Q: What does LDA give for Al3PBi2 in P4/mmm?
A: The calculated band gap is 0.00 eV.

Task: estimate the EAM (force field) result for Ta3W2Mo3 in Pmmm.
Answer: bulk modulus B 245 GPa

Task: estimate the LDA result for Zr3Rh2PdAlIn2 in Amm2.
Answer: density of states N(E) averaged over approximately E_F ± 0.2 eV 0.542 states/eV per atom

Q: What does r²SCAN give for CsInSe in P4/nmm, #129?
A: The formation enthalpy is -0.73 eV per atom.

Q: What does rVV10 give for MnPd4Pt in C2/m?
A: The density of states N(E) averaged over approximately E_F ± 0.4 eV is 1.085 states/eV per atom and the maximum spin magnetic moment on a single atom is 3.750 μB.

Q: What does GGA-PBEsol give for B3 ZnO (+3.38% shear strain between [110] and [001]) (remark: doubtful)?
A: The 50th-percentile optical transition energy is 4.790 eV.

Task: estimate the LDA result for CdPb3SSe3 in Imm2, #44 (Imm2 order with 50% unlike pairs).
Answer: calculated band gap 0.24 eV

Q: What does r²SCAN give for CoGe2 in P42/mnm, #136 (+3% biaxial strain in the (001) plane, other dimensions held)?
A: The average nearest-neighbor distance ⟨d_NN⟩ is 2.346 Å, the shortest Ge–neighbor distance in the first coordination shell is 2.346 Å and the longest Ge–X distance (X = first-shell neighbor) is 2.351 Å.

When Al2SiO5 (andalusite, Pnnm) at ambient pressure is measured, the band gap is 9.2 eV (300 K, normal-incidence specular reflectance).
Q: What does HSE give for Al2SiO5 in Pnnm (at 16 GPa)?
A: The calculated direct band gap is 7.215 eV and the 50th-percentile optical transition energy is 16.07 eV.

Task: estimate the HSE result for InBiSb2O8 in I-4, #82.
Answer: calculated direct band gap 3.627 eV and harmonic mean of the directional hole effective masses 1.707 m₀

Task: estimate the LDA result for O1-NiO2.
Answer: stiffness matrix element C33 70.33 GPa, stiffness matrix element C44 20.44 GPa and Voigt-Reuss-Hill Poisson ratio ν_VRH 0.265

Q: What does GGA-PBEsol give for Co4Cu in R-3m?
A: The magnetic moment per atom is 1.27 μB/atom.

Q: What does GGA-PBEsol give for CdAt2 in I-42d, #122?
A: The calculated band gap is 1.34 eV.

Task: estimate the PET-MAD-S 1.6 (machine-learned potential) result for WAlSe4 in C2/m.
Answer: softest optical mode frequency at q = 0 (negative if unstable) 54.23 1/cm

Task: estimate the GGA-PBEsol result for Ca4NiSe5 in R-3m.
Answer: electron effective mass m* 1.67 m₀

Experimentally, WSe2 (P-6m2) has an optical gap of 1.74 eV (film, 1 layer, 0 K, photoluminescence of the neutral exciton).
Q: What does HSE give for WSe2 in P-6m2, #187 (at 8 GPa)?
A: The calculated band gap is 1.48 eV.